r²SCAN run on AlBSb₂ [R3m] finished: lattice constant a = 4.032 Å, lattice constant c = 20.31 Å
r²SCAN run on aluminum selenide [R3], substitutional phosphorus on the selenium site (PSe) (site 2 of 4), 1 of 24 replaced finished: lattice constant a = 6.675 Å, lattice constant c = 19.28 Å, mean distance from the doped site to its 4 nearest neighbours = 2.407 Å, change in volume per atom = -0.833 %
PBE run on BaCaAl8 [Cmmm], K substituting for Ba, 1 in 4 finished: lattice constant a = 6.278 Å, lattice constant b = 11.36 Å, lattice constant c = 6.277 Å, mean distance from the doped site to its 16 nearest neighbours = 3.493 Å, change in volume per atom = -0.524 %
PBEsol run on MgHgZnTe3 [Imm2], Cl substituting for Te (next to 2 Hg and 2 Zn), 6.67% Cl finished: lattice constant a = 4.477 Å, lattice constant b = 4.465 Å, lattice constant c = 19.35 Å, mean distance from the doped site to its 4 nearest neighbours = 2.959 Å, change in volume per atom = 1.073 %
PBEsol run on rock-salt zinc oxide, substitutional hydrogen on the oxygen site (HO), dopant: H, 25% finished: lattice constant a = 4.295 Å, mean distance from the doped site to its 6 nearest neighbours = 2.147 Å, change in volume per atom = 2.107 %
PBEsol run on PbGe [P3m1], substitutional antimony on the lead site (SbPb) (site 1 of 3), 1 of 12 replaced finished: lattice constant a = 3.894 Å, lattice constant c = 11.89 Å, mean distance from the doped site to its 13 nearest neighbours = 3.523 Å, change in volume per atom = -0.832 %
PBEsol run on Cd₂SeTe [P3m1], substitutional sulfur on the selenium site (SSe), 1 of 9 replaced finished: lattice constant a = 4.438 Å, lattice constant c = 7.262 Å, mean distance from the doped site to its 4 nearest neighbours = 2.577 Å, change in volume per atom = -0.671 %
PBE run on cupric oxide [P4₂/mmc], substitutional chlorine on the oxygen site (ClO), 12.5% Cl doping, +1% biaxial strain in the (001) plane finished: lattice constant a = 2.988 Å, lattice constant c = 5.414 Å, mean distance from the doped site to its 4 nearest neighbours = 2.163 Å, change in volume per atom = 5.333 %
PBE run on GeSi2C2Sn [P3m1], N substituting for C (next to 1 Si), 25% N finished: lattice constant a = 3.402 Å, lattice constant c = 10.13 Å, mean distance from the doped site to its nearest neighbour = 1.744 Å, change in volume per atom = 7.200 %
PBE+D3(BJ) run on HfSnSe₄ [C2/m] finished: lattice constant a = 13.64 Å, lattice constant b = 3.756 Å, lattice constant c = 6.673 Å, density = 6.753 g/cm³, mean distance to the nearest neighbour = 2.688 Å, β of the conventional cell = 118.2 °
PBEsol run on ZrTi₃N₄ [P4/mmm] finished: lattice constant a = 3.055 Å, lattice constant c = 8.596 Å, density = 6.020 g/cm³, mean distance to the nearest neighbour = 2.088 Å, shortest distance between two atoms = 2.051 Å
r²SCAN run on ZrTi₂C₃ [P3̄m1] finished: lattice constant a = 3.162 Å, lattice constant c = 7.712 Å
PBE run on SrCu₂B₂O₆ [I4/mcm] (remark: not the ground state) finished: lattice constant a = 9.113 Å, lattice constant c = 6.862 Å, density = 3.874 g/cm³, mean distance to the nearest neighbour = 1.600 Å, mean distance from Sr to its 8 nearest neighbours = 2.679 Å; vs observed: a = 9.001, c = 6.655 Å (diffraction); SrCu2B2O6 (tetragonal, I-42m): density 4.1 g/cm³
r²SCAN run on rhombohedral perovskite potassium niobate, substitutional zirconium on the niobium site (ZrNb), 1 of 7 replaced finished: lattice constant a = 5.708 Å, lattice constant c = 7.002 Å, mean distance from the doped site to its 3 nearest neighbours = 2.052 Å, change in volume per atom = 1.192 %
PBEsol run on Ga₃Al₂Sb₅ [Imm2] finished: lattice constant a = 4.354 Å, lattice constant b = 21.69 Å, lattice constant c = 6.116 Å, density = 5.013 g/cm³, mean distance to the nearest neighbour = 2.652 Å, shortest distance between two atoms = 2.646 Å
PBE+D3(BJ) run on Sb₄Se₃Te₃ [P1̄] finished: lattice constant a = 4.146 Å, lattice constant b = 7.134 Å, lattice constant c = 10.17 Å